DFT (PBEsol) run on tungsten diphosphide (C2/m, #12), +2% axial strain in the [001] direction finished: unit-cell edge length a = 8.458 angstrom, lattice constant b = 3.135 angstrom, lattice constant c = 7.601 angstrom, density = 9.331 g/cm³, average nearest-neighbor distance = 2.383 angstrom, shortest center-to-vertex distance in the P coordination polyhedron = 2.191 angstrom [lab value: WP2 (alpha, monoclinic OsGe2-type, C2/m): a = 8.49, b = 3.162, c = 7.456 Å (single crystal, single-crystal X-ray diffraction, on the paper's own axes); unstrained WP2 (α, C2/m): density 9.3 g/cm³]
DFT (PBE) run on GeSiCSn (Pmm2, #25) finished: unit-cell edge length a = 3.179 angstrom, lattice constant b = 4.037 angstrom, lattice constant c = 5.831 angstrom, density = 5.135 g/cm³, average nearest-neighbor distance = 2.127 angstrom
DFT (PBE) run on Ni2Mn2N (Cmmm, #65), at a pressure of 12 GPa finished: unit-cell edge length a = 5.937 angstrom, lattice constant b = 6.282 angstrom, lattice constant c = 2.711 angstrom, density = 7.925 g/cm³, average nearest-neighbor distance = 1.901 angstrom, shortest center-to-vertex distance in the Ni coordination polyhedron = 1.899 angstrom
DFT (PBE) run on AlCo2Ti (P4/mmm, #123), ε_biax = +1% in the (110) plane finished: unit-cell edge length a = 4.117 angstrom, lattice constant c = 2.959 angstrom, density = 6.381 g/cm³, average nearest-neighbor distance = 2.535 angstrom, shortest center-to-vertex distance in the Co coordination polyhedron = 2.535 angstrom, largest Co–ligand distance in the first coordination shell = 2.535 angstrom
PBE+U run on TaCrPb2O6 (Fm-3m, #225) finished: unit-cell edge length a = 8.037 angstrom
DFT (PBEsol) run on Ba4Ti2PtO10 (Cmce), +1% uniaxial strain along [010] finished: unit-cell edge length a = 5.728 angstrom, lattice constant b = 13.40 angstrom, lattice constant c = 12.99 angstrom, density = 6.661 g/cm³, average nearest-neighbor distance = 2.113 angstrom, shortest center-to-vertex distance in the O coordination polyhedron = 1.785 angstrom [lab value: Ba4Ti2PtO10 (Cmce): a = 5.77, b = 13.33, c = 13.09 Å (on the paper's own axes)]
DFT-LDA run on ordered Si0.5Ge2.5N4 (Pm, #6), ε_biax = +1.5% in the (001) plane finished: unit-cell edge length a = 8.065 angstrom, lattice constant b = 3.089 angstrom, lattice constant c = 7.913 angstrom, density = 4.924 g/cm³, average nearest-neighbor distance = 1.811 angstrom, shortest center-to-vertex distance in the N coordination polyhedron = 1.732 angstrom
r2SCAN meta-GGA run on ordered Sc0.75In0.25N (P21/m, #11), +0.75% axial strain in the [100] direction finished: unit-cell edge length a = 5.598 angstrom, lattice constant b = 3.221 angstrom, lattice constant c = 10.64 angstrom, density = 5.367 g/cm³, average nearest-neighbor distance = 2.247 angstrom, shortest center-to-vertex distance in the In coordination polyhedron = 2.309 angstrom
DFT (PBEsol) run on ordered Ga0.5Al0.5N (Pm, #6), ε_biax = -2.4% in the (010) plane finished: unit-cell edge length a = 7.276 angstrom, lattice constant b = 3.202 angstrom, lattice constant c = 7.278 angstrom, density = 4.896 g/cm³, average nearest-neighbor distance = 1.888 angstrom, shortest center-to-vertex distance in the Ga coordination polyhedron = 1.914 angstrom
r2SCAN meta-GGA run on GeSi3 (C2/m), at 3 GPa finished: unit-cell edge length a = 12.74 angstrom, lattice constant b = 3.846 angstrom, lattice constant c = 6.652 angstrom, density = 3.245 g/cm³, average nearest-neighbor distance = 2.338 angstrom, shortest center-to-vertex distance in the Ge coordination polyhedron = 2.362 angstrom
DFT (PBEsol) run on Al9PdCoEu (P-6m2, #187) finished: unit-cell edge length a = 7.956 angstrom, lattice constant c = 3.877 angstrom, density = 4.376 g/cm³, average nearest-neighbor distance = 2.522 angstrom
DFT (PBE) run on RuCo4Si10 (C2/m), +1.5% uniaxial strain along [010] finished: unit-cell edge length a = 12.18 angstrom, lattice constant b = 3.867 angstrom, lattice constant c = 9.172 angstrom, density = 5.158 g/cm³, average nearest-neighbor distance = 2.304 angstrom, shortest center-to-vertex distance in the Co coordination polyhedron = 2.271 angstrom
DFT (PBEsol) run on Sn3Se2Te (P-3m1, #164), ε_biax = -0.75% in the (0001) plane finished: unit-cell edge length a = 4.246 angstrom, lattice constant c = 10.55 angstrom, density = 6.465 g/cm³, average nearest-neighbor distance = 2.996 angstrom, shortest center-to-vertex distance in the Sn coordination polyhedron = 2.973 angstrom, largest Sn–ligand distance in the first coordination shell = 3.109 angstrom
r2SCAN meta-GGA run on Al6Ta5Ti (P2/m, #10), at a pressure of 12 GPa finished: unit-cell edge length a = 5.617 angstrom, lattice constant b = 3.907 angstrom, lattice constant c = 8.943 angstrom, density = 10.02 g/cm³, average nearest-neighbor distance = 2.765 angstrom, average distance from the Al site to its first coordination shell = 2.878 angstrom
r2SCAN meta-GGA run on TaTeSe, 2D slab, uniaxially strained in-plane by +1.6%, normal to a shortest lattice vector finished: unit-cell edge length a = 3.566 angstrom, lattice constant b = 6.293 angstrom, average nearest-neighbor distance = 2.666 angstrom, out-of-plane distance between the outermost atoms = 3.797 angstrom, shortest center-to-vertex distance in the Ta coordination polyhedron = 2.594 angstrom, largest Ta–ligand distance in the first coordination shell = 2.827 angstrom
DFT-LDA run on SiGa (F-43m, #216) (remark: doubtful) finished: unit-cell edge length a = 5.528 angstrom, average nearest-neighbor distance = 2.394 angstrom
rVV10 run on Ge2InSbTe5 (P3m1, #156), +1.5% axial strain in the [1-100] direction finished: unit-cell edge length a = 4.359 angstrom, lattice constant c = 17.47 angstrom, density = 5.945 g/cm³, average nearest-neighbor distance = 2.965 angstrom, shortest center-to-vertex distance in the Sb coordination polyhedron = 3.049 angstrom, largest Sb–ligand distance in the first coordination shell = 3.227 angstrom [lab value: unstrained Ge2InSbTe5 (trigonal, P-3m1): density 6.4356 g/cm³ (X-ray density from lattice parameters)]
DFT (PBEsol) run on Sb2FeGaO6 (R3, #146), ε_biax = -2% in the (0001) plane finished: unit-cell edge length a = 5.444 angstrom, lattice constant c = 14.08 angstrom, density = 6.412 g/cm³, average nearest-neighbor distance = 1.943 angstrom, shortest center-to-vertex distance in the O coordination polyhedron = 1.903 angstrom, largest O–ligand distance in the first coordination shell = 2.165 angstrom
DFT (PBEsol) run on TaNaN2 (R-3m, #166) finished: unit-cell edge length a = 3.111 angstrom, lattice constant c = 16.92 angstrom, density = 8.146 g/cm³, average nearest-neighbor distance = 2.200 angstrom, shortest center-to-vertex distance in the Ta coordination polyhedron = 2.102 angstrom, largest Ta–ligand distance in the first coordination shell = 2.102 angstrom [lab value: a = 3.139, c = 16.925 Å]
DFT (PBE) run on ordered W0.5Mo0.5N (P3m1, #156), ε_biax = -1.2% in the (0001) plane finished: unit-cell edge length a = 2.900 angstrom, lattice constant c = 19.23 angstrom, density = 10.95 g/cm³, average nearest-neighbor distance = 1.999 angstrom, shortest center-to-vertex distance in the Mo coordination polyhedron = 1.988 angstrom, largest Mo–ligand distance in the first coordination shell = 2.058 angstrom
DFT (PBEsol) run on Ge2SnSiO8 (Immm), -2.4% biaxial strain in the (010) plane finished: unit-cell edge length a = 5.709 angstrom, lattice constant b = 6.318 angstrom, lattice constant c = 6.234 angstrom, density = 6.204 g/cm³, average nearest-neighbor distance = 1.824 angstrom, shortest center-to-vertex distance in the Sn coordination polyhedron = 1.954 angstrom
r2SCAN meta-GGA run on Ga4As3Bi (Pmm2, #25), ε_biax = +0.75% in the (001) plane finished: unit-cell edge length a = 4.151 angstrom, lattice constant b = 8.322 angstrom, lattice constant c = 5.799 angstrom, density = 5.907 g/cm³, average nearest-neighbor distance = 2.500 angstrom, shortest center-to-vertex distance in the As coordination polyhedron = 2.451 angstrom
r2SCAN meta-GGA run on Ni2Hf3Si3 (Cmcm, #63), ε_biax = -0.8% in the (010) plane finished: unit-cell edge length a = 3.790 angstrom, lattice constant b = 9.873 angstrom, lattice constant c = 12.74 angstrom, density = 10.27 g/cm³, average nearest-neighbor distance = 2.433 angstrom, shortest center-to-vertex distance in the Ni coordination polyhedron = 2.259 angstrom [lab value: Ni2Hf3Si3 (Cmcm): a = 3.831, b = 9.862, c = 13.003 Å (diffraction, on the paper's own axes); unstrained Ni2Hf3Si3 (orthorhombic, Cmcm): density 9.97 g/cm³ (X-ray density, X-ray diffraction)]
PBE+D3(BJ) run on SnPtS4 (C2/m), -1.5% uniaxial strain along [001] finished: unit-cell edge length a = 12.89 angstrom, lattice constant b = 3.618 angstrom, lattice constant c = 12.26 angstrom, density = 5.892 g/cm³, average nearest-neighbor distance = 2.437 angstrom, shortest center-to-vertex distance in the Sn coordination polyhedron = 2.542 angstrom
DFT (PBEsol) run on SiSn (Cm) finished: unit-cell edge length a = 14.04 angstrom, lattice constant b = 4.215 angstrom, lattice constant c = 7.338 angstrom, density = 4.556 g/cm³, average nearest-neighbor distance = 2.480 angstrom, β (conventional cell) = 99.85 degrees
PBE+D3(BJ) run on WMoSSe3 (P3m1), +0.8% uniaxial strain along [11-20] finished: unit-cell edge length a = 3.249 angstrom, lattice constant c = 25.17 angstrom, density = 7.883 g/cm³, average nearest-neighbor distance = 2.488 angstrom, shortest center-to-vertex distance in the S coordination polyhedron = 2.411 angstrom, largest S–ligand distance in the first coordination shell = 2.424 angstrom
DFT-LDA run on Zn3CuO4 (C2/m, #12) finished: unit-cell edge length a = 9.849 angstrom, lattice constant b = 2.895 angstrom, lattice constant c = 5.314 angstrom, density = 7.128 g/cm³, average nearest-neighbor distance = 2.009 angstrom, β (conventional cell) = 95.49 degrees
DFT (PBE) run on Na3Ca3NiAs4 (P63mc) finished: unit-cell edge length a = 9.353 angstrom, lattice constant c = 7.073 angstrom
DFT (PBE) run on Pd3Co7 (P3m1, #156), +1% axial strain in the [1-100] direction finished: unit-cell edge length a = 2.640 angstrom, lattice constant c = 20.79 angstrom, density = 9.752 g/cm³, average nearest-neighbor distance = 2.503 angstrom, shortest center-to-vertex distance in the Co coordination polyhedron = 2.422 angstrom, largest Co–ligand distance in the first coordination shell = 2.671 angstrom
DFT (PBEsol) run on hexagonal sodium antimonide (P63/mmc, #194) finished: unit-cell edge length a = 5.318 angstrom, lattice constant c = 9.463 angstrom, density = 2.733 g/cm³, average nearest-neighbor distance = 3.109 angstrom [lab value: a = 5.36, c = 9.5 Å (α, hexagonal), density 2.67 g/cm³ (Na3As type)]
DFT (PBEsol) run on PtCs2H6 (Fm-3m, #225) finished: unit-cell edge length a = 8.839 angstrom, density = 4.491 g/cm³, average nearest-neighbor distance = 1.986 angstrom [lab value: a = 8.95 Å]
PBE+D3(BJ) run on ReMo3S6Se2 (P3m1, #156) finished: unit-cell edge length a = 3.161 angstrom, lattice constant c = 24.48 angstrom, density = 6.462 g/cm³, average nearest-neighbor distance = 2.419 angstrom